Calculated properties

| formula | symmetry | case | functional | remark | calculated energy band gap [eV] | experimental value |
|---|---|---|---|---|---|---|
| orthorhombic Cr1 Cu5 | Cmmm | - | AM05 | not the ground state | 0.00 | - |
| tetragonal C1 N1 Ta4 | I4̄m2 | - | HSE06 | - | 0.00 | - |
| MgZnTe2 | P-4m2 | -1.2% uniaxial strain along [001] | LDA | - | 1.70 | - |
| orthorhombic Al1 In2 P1 Sb2 | Imm2 | - | HSE06 | - | 0.70 | - |
| cinnabar mercury(II) telluride | - | biaxially strained by +2% in the (112̄0) plane, cell otherwise fixed | DD-r2SCANH | - | 1.61 | unstrained HgTe (F-43m): band gap = 0 eV (a semimetal, at an unstated temperature) |
| rhombohedral Cs1 Se2 Y1 | R3m | - | DSH | - | 3.43 | - |
| YLa | P-6m2 | - | HSE06 | - | 0.00 | YLa (phase not stated): band gap = 0 eV (a metal, no gap) |
| trigonal Al1 As3 In5 P3 | P3m1 | - | TASK | - | 1.44 | - |
| orthorhombic Ba1 Cu1 Se3 Y1 | Cmcm | biaxially strained by -3% in the (001) plane, cell otherwise fixed | DD-r2SCANH+SOC | - | 1.85 | - |
| tetragonal O5 S1 Sc2 Sr3 | P4/mmm | - | M08-HX | - | 6.90 | - |
| orthorhombic stannic selenide (SnSe₂) | Fdd2 | - | HSE06 | - | 2.44 | SnSe2 (phase not stated): band gap = 1.0 eV (indirect, bulk) |
| tetragonal Al1 Cu1 Mg2 Se4 | I4̄2m | (100) in-plane biaxial strain of +3% | r²SCAN | - | 1.84 | - |
| MgPdO3 | P6322 | - | HSE06 | - | 3.14 | - |
| tetragonal barium triselenide (BaSe₃) | P4̄2₁m | at 0.5 GPa | PBEsol+D3(BJ) | - | 0.83 | BaSe3 (P-421m) at ambient pressure: band gap = 1.6 eV (powder, optical absorption edge) |
| C40 VSi2 | P6222 | -1.2% uniaxial strain along [11-20] | r²SCAN | - | 0.00 | unstrained VSi2 (P6222): band gap = 0 eV (a metal, no gap) |
| cubic Al1 O6 Pb2 Ta1 | Fm3̄m | (001) in-plane biaxial strain of -2% | PBEsol | - | 2.42 | - |